Calculated properties

Mg4Ni3Mn5O16 (P2/m) was studied in r2SCAN+U, where its cell volume per atom equals 10.4 Å³/atom. W2MoN5 (P3) was studied in r2SCAN meta-GGA, where its cell volume per atom equals 13.2 Å³/atom. Within r2SCAN meta-GGA, Hf2Mo2N (P4/mmm) is found to have a cell volume per atom of 15.2 Å³/atom. Within r2SCAN meta-GGA, Cu2RuO5 (P-1) is found to have a cell volume per atom of 10.4 Å³/atom. Fe4GeP3 (Pm) was studied in r2SCAN meta-GGA, where its cell volume per atom equals 11.9 Å³/atom. ScW (Cmmm) was studied in r2SCAN meta-GGA, where its cell volume per atom equals 18.2 Å³/atom. Within r2SCAN meta-GGA, YPtCu4 (F-43m) is found to have a cell volume per atom of 14.2 Å³/atom. Within r2SCAN meta-GGA, Si3As2S3 (C2) is found to have a cell volume per atom of 22.1 Å³/atom. CoPd7Ga4 (Pm) was studied in DFT-LDA, where its cell volume per atom equals 13.5 Å³/atom. Within r2SCAN meta-GGA, LiHgPb2 (P4mm) is found to have a cell volume per atom of 24.7 Å³/atom. Sr3Cu2Tc3O10 (P-1) was studied in r2SCAN+U, where its cell volume per atom equals 12.4 Å³/atom. Mg2ScNbO6 (R3) was studied in r2SCAN meta-GGA, where its cell volume per atom equals 11.0 Å³/atom. Within r2SCAN meta-GGA, La3Y2Si5 (C2/c) is found to have a cell volume per atom of 24.4 Å³/atom. Within r2SCAN+rVV10, Cu2SiO3(SeO3) (C2) is found to have a cell volume per atom of 11.9 Å³/atom. Nd2Tb4O8(O2) (C2/c) was studied in r2SCAN meta-GGA, where its cell volume per atom equals 15.5 Å³/atom. AgGaGe2As4 (I-4) was studied in r2SCAN meta-GGA, where its cell volume per atom equals 23.5 Å³/atom. Within r2SCAN meta-GGA, CaMgGe2 (I4/mmm) is found to have a cell volume per atom of 21.0 Å³/atom. CuAuGa2Al2 (R-3m) was studied in r2SCAN meta-GGA, where its cell volume per atom equals 17.0 Å³/atom. Ag3As2 (Pbcm) was studied in r2SCAN+rVV10, where its cell volume per atom equals 19.3 Å³/atom. Au4ZrO4 (P1) was studied in r2SCAN meta-GGA, where its cell volume per atom equals 14.4 Å³/atom. Within r2SCAN+rVV10, SrC3 (R-3m) is found to have a cell volume per atom of 17.6 Å³/atom. Within r2SCAN meta-GGA, Ag3B7O13Cl (F-43c) is found to have a cell volume per atom of 9.8 Å³/atom. Within r2SCAN+rVV10, CuAg2P (P1) is found to have a cell volume per atom of 16.0 Å³/atom. Within r2SCAN meta-GGA, Cs5Li3Al6TiF30 (Cm) is found to have a cell volume per atom of 15.8 Å³/atom. Within r2SCAN+rVV10, CuMoS2 (P21/c) is found to have a cell volume per atom of 16.4 Å³/atom. Within r2SCAN meta-GGA, ReMn2GeC (Cmcm) is found to have a cell volume per atom of 12.9 Å³/atom. MoMn3AlAs4 (P21/m) was studied in r2SCAN+rVV10, where its cell volume per atom equals 16.4 Å³/atom. Within r2SCAN+rVV10, RuNb2O7 (P63/mmc) is found to have a cell volume per atom of 10.1 Å³/atom. NbPt3 (I4/mmm) was studied in r2SCAN meta-GGA, where its cell volume per atom equals 15.6 Å³/atom. Experimentally, NbPt3 (P21/m) has a volume of 15.35 Å³/atom (diffraction). Within r2SCAN meta-GGA, Y2Fe3Os (R-3m) is found to have a cell volume per atom of 17.1 Å³/atom. Y3MgSn2 (Pmc21) was studied in r2SCAN meta-GGA, where its cell volume per atom equals 27.5 Å³/atom. PtAu2MoO6 (C2) was studied in r2SCAN meta-GGA, where its cell volume per atom equals 15.2 Å³/atom.